DFT results

compound	symmetry	theory	volume per atom [Å³ per atom]	observed
tetragonal zircon bismuth vanadate	I4₁/amd, tetragonal	mBEEF	14.4	volume = 14.63 Å³/atom (diffraction)